{"formula": "BiSbSeTe2", "case": "freestanding sheet, biaxial in-plane strain ε = +1%", "xc": "HSEsol", "calculated band gap [eV]": 1.01}
{"formula": "alpha-Si3N4", "sg": "P31c", "xc": "RPBE", "calculated band gap [eV]": 4.65, "observed": "optical gap = 5.6 eV (powder, diffuse reflectance edge)"}
{"formula": "In6AlGaS8", "sg": "Amm2", "case": "ε_biax = -1.2% in the (010) plane", "xc": "DFT (PBEsol)", "calculated band gap [eV]": 0.65}
{"formula": "AgNiO2", "sg": "Cmcm", "xc": "r2SCAN meta-GGA", "calculated band gap [eV]": 0.00}
{"formula": "ZrSiO4", "sg": "P-421m", "case": "at 2.5 GPa", "xc": "DFT (PBEsol)", "calculated band gap [eV]": 2.71, "observed": "ZrSiO4 (amorphous) at ambient pressure: band gap = 6.0 eV"}
{"formula": "GaN", "case": "-1.5% uniaxial strain parallel to [0001]", "xc": "GW (G0W0 from PBE)", "calculated band gap [eV]": 3.16, "observed": "unstrained GaN (hexagonal, P63mc): band gap = 3.4 eV"}
{"formula": "Hg2SeTe", "sg": "P-4m2", "case": "cell parameters taken from Cd2SeTe", "xc": "HSEsol", "calculated band gap [eV]": 0.00}
{"formula": "Zr3Mo3Si2", "sg": "R32", "xc": "revTPSS", "calculated band gap [eV]": 0.00}
{"formula": "Ba2SI2", "sg": "Ibam", "case": "+1.5% uniaxial strain parallel to [010]", "xc": "HSE06@PBE", "calculated band gap [eV]": 3.63}
{"formula": "Ga4AlP2Sb3", "sg": "R3m", "case": "cell parameters taken from Ga4AlP2As3", "xc": "PW91", "calculated band gap [eV]": 0.00}
{"formula": "RuS2", "sg": "Pa-3", "case": "cell parameters taken from FeS2", "xc": "HSEsol", "calculated band gap [eV]": 1.33, "observed": "unstrained RuS2 (laurite, Pa-3): band gap = 1.4 eV (approximate value)"}
{"formula": "B20 RuSi", "case": "at 4.5 GPa", "xc": "GW (G0W0 from PBE)", "remark": "doubtful: the step to a band edge, which was taken from another method's bands, may not hold here", "calculated band gap [eV]": 0.33, "observed": "RuSi (P213) at ambient pressure: band gap = 0.31 eV (activated resistivity)"}
{"formula": "HfSiO4", "sg": "P-6m2", "case": "(10-10) in-plane biaxial strain of +2%, no out-of-plane cell relaxation", "xc": "HSEsol", "calculated band gap [eV]": 6.29, "observed": "unstrained HfSiO4 (amorphous): band gap = 6.0 eV"}
{"formula": "akimotoite (MgSiO3)", "sg": "R-3", "case": "-2% uniaxial strain parallel to [0001]", "xc": "DFT (PBEsol)", "calculated band gap [eV]": 6.07, "observed": "unstrained MgSiO3 (enstatite, Pbca): band gap = 8.8 eV (300 K, normal-incidence specular reflectance)"}
{"formula": "ZrTi3O8", "sg": "Cmmm", "xc": "B3LYP", "calculated band gap [eV]": 3.71}
{"formula": "Au2BrI", "sg": "R3m", "xc": "r2SCAN+rVV10", "calculated band gap [eV]": 0.00}